DFT results

r2SCAN+rVV10 predicts that beta-InSe (temperature: 300) has a vdW-corrected r2SCAN phonon thermal conductivity κ_ph in the direction of best heat conduction at 300 K of 12.0 W/(m·K), a directionally averaged lattice thermal conductivity κ_l at 300 K for a monoisotopic composition (Peierls–Boltzmann equation, r2SCAN) of 8.75 W/(m·K), a four-phonon scattering fraction for heat-carrying modes at 300 K from the Boltzmann transport equation with r2SCAN of 16.6 %, a r2SCAN BTE mean free path Λ_50 at 50% thermal conductivity accumulation at 300 K of 98.9 nm, a κ_ph,a (300 K, r2SCAN BTE) of 12.04 W/(m·K) and a phonon thermal conductivity along b at 300 K from r²SCAN Boltzmann transport calculations of 12.04 W/(m·K). Measurements on InSe (R3m) find a thermal conductivity of 8.5 W/(m K) (in the basal plane, 295 K, beam-offset time-domain thermoreflectance).
r2SCAN+rVV10 gives TaOBr2 (No. 12) (temperature: 300) a vdW-corrected r2SCAN phonon thermal conductivity κ_ph in the direction of best heat conduction at 300 K of 14.4 W/(m·K), a directionally averaged lattice thermal conductivity κ_l at 300 K for a monoisotopic composition (Peierls–Boltzmann equation, r2SCAN) of 9.40 W/(m·K), a four-phonon scattering fraction for heat-carrying modes at 300 K from the Boltzmann transport equation with r2SCAN of 11.0 %, a r2SCAN BTE mean free path Λ_50 at 50% thermal conductivity accumulation at 300 K of 27.9 nm, a κ_ph,a (300 K, r2SCAN BTE) of 1.69 W/(m·K) and a phonon thermal conductivity along b at 300 K from r²SCAN Boltzmann transport calculations of 14.45 W/(m·K).
r2SCAN+rVV10 predicts that P2S3 (No. 14) (temperature: 300) has a vdW-corrected r2SCAN phonon thermal conductivity κ_ph in the direction of best heat conduction at 300 K of 9.6 W/(m·K), a directionally averaged lattice thermal conductivity κ_l at 300 K for a monoisotopic composition (Peierls–Boltzmann equation, r2SCAN) of 4.87 W/(m·K), a four-phonon scattering fraction for heat-carrying modes at 300 K from the Boltzmann transport equation with r2SCAN of 9.0 %, a r2SCAN BTE mean free path Λ_50 at 50% thermal conductivity accumulation at 300 K of 15.3 nm, a κ_ph,a (300 K, r2SCAN BTE) of 3.94 W/(m·K) and a phonon thermal conductivity along b at 300 K from r²SCAN Boltzmann transport calculations of 1.00 W/(m·K).
r2SCAN+rVV10 gives PtSn3Se4S4 (P-3m1) (temperature: 300) a vdW-corrected r2SCAN phonon thermal conductivity κ_ph in the direction of best heat conduction at 300 K of 18.5 W/(m·K), a directionally averaged lattice thermal conductivity κ_l at 300 K for a monoisotopic composition (Peierls–Boltzmann equation, r2SCAN) of 13.04 W/(m·K), a four-phonon scattering fraction for heat-carrying modes at 300 K from the Boltzmann transport equation with r2SCAN of 4.3 %, a r2SCAN BTE mean free path Λ_50 at 50% thermal conductivity accumulation at 300 K of 72.2 nm, a κ_ph,a (300 K, r2SCAN BTE) of 18.54 W/(m·K) and a phonon thermal conductivity along b at 300 K from r²SCAN Boltzmann transport calculations of 18.54 W/(m·K).
r2SCAN+rVV10 predicts that Al2WSiON4 (No. 156) has a vdW-corrected r2SCAN phonon thermal conductivity κ_ph in the direction of best heat conduction at 300 K of 178.8 W/(m·K).
r2SCAN+rVV10 gives CaI2 (No. 164) (temperature: 300) a vdW-corrected r2SCAN phonon thermal conductivity κ_ph in the direction of best heat conduction at 300 K of 3.0 W/(m·K), a directionally averaged lattice thermal conductivity κ_l at 300 K for a monoisotopic composition (Peierls–Boltzmann equation, r2SCAN) of 2.26 W/(m·K), a four-phonon scattering fraction for heat-carrying modes at 300 K from the Boltzmann transport equation with r2SCAN of 17.0 %, a r2SCAN BTE mean free path Λ_50 at 50% thermal conductivity accumulation at 300 K of 17.8 nm, a κ_ph,a (300 K, r2SCAN BTE) of 3.01 W/(m·K) and a phonon thermal conductivity along b at 300 K from r²SCAN Boltzmann transport calculations of 3.01 W/(m·K).
r2SCAN+rVV10 gives InSiSe3 (No. 162) a vdW-corrected r2SCAN phonon thermal conductivity κ_ph in the direction of best heat conduction at 300 K of 4.3 W/(m·K).
r2SCAN+rVV10 gives Sb4Te2Se (No. 164) (temperature: 300) (remark: without scattering by electrons; metallic, and in good metals electrons carry most of the heat; the lattice part leaves out scattering by electrons, so may be too high) a vdW-corrected r2SCAN phonon thermal conductivity κ_ph in the direction of best heat conduction at 300 K of 4.3 W/(m·K), a directionally averaged lattice thermal conductivity κ_l at 300 K for a monoisotopic composition (Peierls–Boltzmann equation, r2SCAN) of 3.02 W/(m·K), a κ_ph,a (300 K, r2SCAN BTE) of 4.30 W/(m·K), a phonon thermal conductivity along b at 300 K from r²SCAN Boltzmann transport calculations of 4.30 W/(m·K) and a κ_ph ∥ c (300 K, BTE, r2SCAN) of 0.36 W/(m·K).